Calculated properties

Formula	Space group	System	Method	Remark	Result	lab value
Mn4BC	P4/mcc	1 + 1 superlattice	PBEsol	-	atomic volume 8.4 Å³/atom	-
zirconium disulphide (ZrS2)	Fm-3m	-	PET-OMat-S (machine-learned potential)	-	atomic volume 20.5 Å³/atom	-
xenotime-type scandium(III) phosphate	-	-	HSE06	-	ΔHf -3.13 eV atom⁻¹	-
BaAuAs	P63/mmc	-	PBEsol	-	R at 589 nm 51.93 %; index of refraction n for 589 nm light 3.325; Im(ñ) at 589 nm 2.993; index of refraction n for 193 nm light 1.541; Im(ñ) at 193 nm 1.721	-
SrNi2Ge	R-3m	-	PBEsol	-	D(E) averaged from about 0.4 eV below to about 0.4 eV above EF 0.618 states/eV per atom	-
Ag2ZnCdInGa	Pm	1:1 superlattice	MACE-MPA-0 (machine-learned potential)	doubtful: it relaxed to a cell whose proportions differ from the given one's by over 8%	ΔHf 0.02 eV atom⁻¹	-
Ti2Ru3BiSb	R3m	1:1 superlattice	MVS	-	direction-averaged hole mass mh (harmonic mean) 0.629 m₀	-
CuAl2Ru2	P2/c	2:2 superlattice	PBEsol	-	atomic volume 13.4 Å³/atom	-
Hf6Ge2N	P-31m	-	r²SCAN+rVV10	-	D(E) averaged from about 0.4 eV below to about 0.4 eV above EF 0.653 states/eV per atom	-
Heusler MnCo2Ge	-	-	WC	-	calculated energy band gap 0.00 eV	band gap 0 eV (L21 Heusler, metallic, no gap)
HfZr2AlN	Cmcm	-	PET-OMat-S (machine-learned potential)	-	atomic volume 17.3 Å³/atom	-
Mo2AsP	Pmm2	4:4 superlattice	r2SCAN	-	ΔHf -0.48 eV atom⁻¹	-
PbZr3	I4/mmm	-	HSE06	-	D(E) averaged from about 0.4 eV below to about 0.4 eV above EF 0.742 states/eV per atom	-
titanium disulphide (TiS2)	I-42d	-	PBEsol	-	ΔHf -1.03 eV atom⁻¹	TiS2 (hexagonal, P-3m1): formation enthalpy -1.406 eV/atom (298 K)
Cs2KCu3AsP	R3m	-	TASK	-	calculated energy band gap 2.09 eV	-
lead disulfide (PbS2)	Pnnm	-	PBEsol	-	photon energy at which the absorption coefficient reaches 10 μm⁻¹ 1.014 eV; R at 589 nm 31.79 %; index of refraction n for 589 nm light 3.393; Im(ñ) at 589 nm 0.773; index of refraction n for 193 nm light 1.732; Im(ñ) at 193 nm 1.684	-
TiNi2Pt2	P2/c	2 + 2 superlattice	r2SCAN	-	average nearest-neighbor distance around Ni (CN = 12) 2.668 Å; average nearest-neighbor distance around Pt (CN = 12) 2.703 Å	-
Al2Ga2N2PAs	Amm2	1:1 superlattice	PBEsol+D3	-	D(E) averaged from about 0.4 eV below to about 0.4 eV above EF 0.097 states/eV per atom	-
aluminium nitride (AlN)	-	-	LDA	-	direction-averaged hole mass mh (harmonic mean) 0.705 m₀	-
LuOBr	-	sheet	r²SCAN+D4	-	IP 7.44 eV	-
2H-gold	-	-	HSE06	-	calculated energy band gap 0.00 eV	Au (Fm-3m): band gap 0 eV (a metal, no gap)
TiRh4Cd2Al	P4/mmm	-	r2SCAN	-	D(E) averaged from about 0.4 eV below to about 0.4 eV above EF 0.276 states/eV per atom	-
LaYIr2AlGa2	Cm	1:1 superlattice	HSE06	-	calculated energy band gap 0.00 eV	-
Th2CuAgAsPO2	Pm	2:2 superlattice	r2SCAN	-	D(E) averaged from about 0.4 eV below to about 0.4 eV above EF 0.030 states/eV per atom	-
Sb2S2Te	-	freestanding sheet, 2L, parallel, top-layer S over bottom-layer Sb	r²SCAN+rVV10	-	bilayer E_bind per unit area 0.276 J/m2	-
ReAlSi	P4/nmm	-	r2SCAN	doubtful	direction-averaged hole mass mh (harmonic mean) 0.293 m₀	-
CsKTl2Pb2	P4mm	-	r²SCAN+D3(BJ)	doubtful: it includes the strain energy of another functional's geometry	ΔHf -0.21 eV atom⁻¹	-
body-centered cubic titanium	-	-	HSE06	-	D(E) averaged from about 0.4 eV below to about 0.4 eV above EF 1.627 states/eV per atom	-
ZrTaV4	Pmma	2:2 superlattice	HSE06	-	calculated energy band gap 0.00 eV	-
SiGeSe2S2	P21	2:2 superlattice	vdW-DF-C09	-	direction-averaged hole mass mh (harmonic mean) 0.663 m₀	-
RuCo	Pmma	-	PBEsol	-	D(E) averaged from about 0.4 eV below to about 0.4 eV above EF 1.293 states/eV per atom; spin polarisation of the electronic states near the Fermi level 7.19 %; largest on-site spin moment 0.541 μ_B	-
YLa3O	Pm-3m	-	SevenNet-l3i5 (machine-learned potential)	-	ΔHf -1.11 eV atom⁻¹	-